Simulation summary

With RPA@r2SCAN, we obtain for cubic NbCu$_{3}$ in Fm$\bar{3}$m, #225 an energy of formation of 0.09 eV per atom. With TM, we obtain for hexagonal Fe$_{3}$Sn in P6$_{3}$/mmc, #194 a net moment of 1.70 μB per atom. Measurements on it find a saturation moment per atom of 1.7 μB (single crystal, 2 K, SQUID magnetometry). With revTPSS, we obtain for rhombohedral SrZrNi$_{2}$Sb$_{2}$ in R3m, #160 (remark: doubtful: it includes the strain energy of another functional's geometry) an energy of formation of -0.66 eV per atom. Calculations on tetragonal CsK$_{2}$OCl in P4/mbm, #127 with LDA yield an energy of formation of -1.79 eV per atom. Calculations on B8 aluminium arsenide (+2% [0001] uniaxial strain) with GFN1-xTB (tight binding) (remark: doubtful: it relaxed to a cell whose proportions differ from the given one's by over 8%) yield an energy relative to the unstrained cell of 3.221 meV/atom and a uniaxial stress, positive in tension of 2.481 GPa. With PBEsol, we obtain for TiWRu3Co2Ni in I212121 (at 2 GPa) a density of states within about 0.4 eV of the Fermi level of 0.977 states/eV per atom. Calculations on cubic HfGaIr$_{2}$ in Fm$\bar{3}$m, #225 (lattice fixed to that of HfMnIr$_{2}$) with HSE06 yield a calculated band gap of 0.00 eV. Calculations on cubic ZrP$_{12}$ in Fm$\bar{3}$m, #225 with HSE06 yield an energy of formation of 0.87 eV per atom.